First-principles data

According to GFN1-xTB (tight binding), beta-Si3N4 (P63/m) (+1.12% shear strain between [0001] and [11-20]) (remark: without LO-TO splitting) has a highest-frequency Γ mode without LO–TO splitting of 849 cm-1. Experiment gives unstrained Si3N4 (P63/m) a highest zone-centre phonon of 1047 cm⁻¹ (Raman).
At the PBEsol level, InAuAt4 (I-4) (at the lattice parameters of AgInAt4) shows a calculated energy band gap of 0.68 eV.
At the PBEsol level, Zn3CdSe2Te2 (Pm) (remark: without LO-TO splitting) shows a highest-frequency Γ mode without LO–TO splitting of 212 cm-1.
According to PBEsol, SnRaLiNaSe4 (I-4) has a longitudinal acoustic velocity (polycrystalline average) of 3.174 km/s, a v_t (polycrystal) of 1.706 km/s and a θ_D from elastic constants of 185.8 K.
According to r2SCAN, AuFrSe (Cmcm) has a density of 6.574 g/cc, a nearest-neighbor distance averaged over all atoms of 2.878 Å, a length of lattice vector a of 5.489 Å, a b-axis lattice constant of 15.84 Å, a lattice constant c of 5.798 Å and an average Se-site bond length (2 nearest neighbors) of 2.458 Å.
According to GAM, NbHfCN (R3m) has a calculated energy band gap of 0.00 eV.
According to r2SCAN, MgB2GeN4 (I-42m) has a length of lattice vector a of 4.014 Å, a lattice constant c of 8.406 Å, a density of 4.281 g/cc, a nearest-neighbor distance averaged over all atoms of 1.713 Å, a shortest bond length from B to its first coordination sphere of 1.651 Å and a d_max from B to its first coordination shell of 1.651 Å.
At the r2SCAN level, Ga2AsSb (P-4m2) (+0.75% biaxial strain in the (001) plane) shows a min. optical phonon freq. at Γ (imag. as negative) of 53.66 cm-1, an average lattice thermal conductivity at room temperature of 20.71 W/(m K), an in-plane (⊥ c) lattice thermal conductivity at room temperature of 21.92 W/(m K), a lattice contribution to the c-axis thermal conductivity at room temperature of 18.29 W/(m K) and an isotropic average of the lattice thermal conductivity tensor at room temperature in the absence of isotopic disorder of 21.13 W/(m K).
According to HSE06, VWPd2 (Cmmm) has a v_t (polycrystal) of 3.022 km/s and a θ_D from elastic constants of 413.0 K.
According to PBEsol, Cs5NaH4F2 (Cmmm) has a CBM effective mass of 0.97 m_0.
At the HSE06 level, GaLaF6 (Fm-3m) shows a calculated energy band gap of 8.93 eV.
At the PET-OMat-S (machine-learned potential) level, ZnCd3Se2Te2 (Cmm2) shows a V/N of 31.3 Å³/atom.